DFT results

Compound & Symmetry & Case & Functional & Remark & Result & experiment \\
\hline
FeCl₂ (iron chloride) & No. 166 & atomically thin sheet, 4 layers & rev-vdW-DF2 & - & calculated energy gap 0.00 eV & - \\
ordered InAs₀.₅Sb₀.₅ & No. 31 & - & PBE+D3(BJ) & - & calculated energy gap 0.00 eV & InAs0.5Sb0.5 (alloy, zinc blende, F-43m): band gap 0.11 eV (film, 5 K, magneto-infrared transmission) \\
MoWO6 & P4mm & neutral O vacancy (next to 1 W), 32-atom cell, from the pure elements & DFT (PBEsol) & - & E_f 3.36 eV & - \\
SnO2 & P3121 & - & DFT (PBEsol) & - & E_f -1.37 eV/atom & SnO2 (cassiterite, P42/mnm): formation enthalpy -581 kJ/mol (298 K) \\
AuCrO₂ (gold chromium oxide) & No. 166 & (112̄0) surface, 9.1 Å film & vdW-DF-C09 & - & net magnetic moment μ 0.75 Bohr magnetons per atom & - \\
Cs₂AgInBrCl₅ & No. 107 & - & DFT (PBEsol) & - & conduction-band effective mass 0.24 m_e & - \\
Na₆SbBi & No. 187 & (112̄0) surface, 5.4 Å film & hybrid DFT (HSE06) & - & calculated smallest valence-to-conduction band gap at the same k-point 0.801 eV & - \\
AlB₃N₂P₂ & No. 8 & - & PBE+D3(BJ) & - & unit-cell edge length a 12.43 Å; cell length b 3.049 Å; lattice parameter c 5.231 Å & - \\
orthorhombic LiMgN & - & neutral vacancy on the N sublattice, 24-atom cell & DFT (PBEsol) & doubtful: the moment doesn't fit the electron count, so bands are partly filled on this k-mesh & total spin magnetic moment of the cell 0.749 μ_B; largest local magnetic moment (spin contribution) 0.014 μ_B & - \\
TiCoSi & Pnma & (001) surface, 3.4 Å film & DFT (PBE) & - & electron work function 3.90 eV & - \\
ordered Cd₀.₂Mg₀.₈S & No. 8 & - & DFT (r2SCAN) & - & unit-cell edge length a 6.997 Å; cell length b 4.040 Å; lattice parameter c 16.54 Å & - \\
InGa7Al2As10 & Pm & - & DFT (PBE) & - & average distance from In to its 4 nearest neighbors 2.616 Å; average distance from Ga to its 4 nearest neighbors 2.496 Å & - \\